PBEsol gives CoNiGeSi [Pmm2, No. 25] a magnetic moment of 0.11 μB/atom.
PBEsol predicts that GaAl2PAs2 [P3m1, No. 156] has a static dielectric constant ε0 of 12.3.
LDA gives Si2N2O [Cmc21] (+1.2% uniaxial strain along [100]) an electron band mass of 0.48 m0.
TPSS gives half-Heusler NiMnSb [F-43m, No. 216] (+1.2% [001] uniaxial strain) a mean density of states in a window of roughly ±0.2 eV centred on EF of 0.237 states/eV per atom, a mean Fermi speed of 8.327 10⁵ m/s, a spin polarisation near the Fermi level of 94.80 % and a largest local magnetic moment (spin contribution) of 3.695 μ_B. In experiments on unstrained NiMnSb (F-43m), the ordered moment is 3.85 μB (for Mn, XMCD sum rules).
SevenNet-0 (machine-learned potential) gives Zr2TiN3 [I4/mmm] an average volume per atom of 11.5 A^3/atom.
PET-OMat-S (machine-learned potential) predicts that NiCu4 [R-3m, No. 166] has an elastic stiffness c44 of 49.09 GPa, a Poisson's ratio (Voigt–Reuss–Hill average) of 0.329, a vL (polycrystal) of 5.107 km s⁻¹, an isotropic aggregate VS of 2.581 km s⁻¹ and a θD^el of 381.4 K.
HSE06 gives cobalt monogermanide [Pm-3m, No. 221] a magnetic moment of 0.51 μB/atom.
PBEsol gives L12 Ni3Mn an average volume per atom of 10.8 A^3/atom. Experiment gives Ni3Mn (Pm-3m) a volume of 11.60 Å³/atom (diffraction).
rigid-ion Morse (force field) predicts that Mg2Zn3O5 [Cm, No. 8] (+2.4% equibiaxial strain in (001)) has an energy difference ΔE with respect to the unstrained lattice of 4.162 meV atom⁻¹ and a mean in-plane normal stress in the tension-positive convention of 2.228 GPa.
SevenNet-l3i5 (machine-learned potential) predicts that InGa4As5 [I-4m2, No. 119] has a frequency of the lowest Γ-point optical mode (negative values denote imaginary frequencies) of 49.57 cm^-1.
rigid-ion Morse (force field) gives aluminum(III) oxide [R3m, No. 160] (-0.75% [11-20] uniaxial strain) an energy difference ΔE with respect to the unstrained lattice of 0.270 meV atom⁻¹ and a tension-positive uniaxial stress of -1.411 GPa.
mBJ gives ZnIn6GeN8 [P3m1, No. 156] a calculated band gap of 0.55 eV.